Computed values

## cinnabar mercury(II) telluride, pressurized to 3 GPa
PW91 results
remark: without LO-TO splitting
ω_max(Γ): 158 cm⁻¹
observed: HgTe (zinc blende, F-43m): highest zone-centre phonon 116 cm⁻¹ (film, 1.5 K, resonant Raman scattering)

## Cd₃Zn₃S₅Se (P3m1, No. 156)
GGA-PBEsol results
remark: without LO-TO splitting
ω_max(Γ): 335 cm⁻¹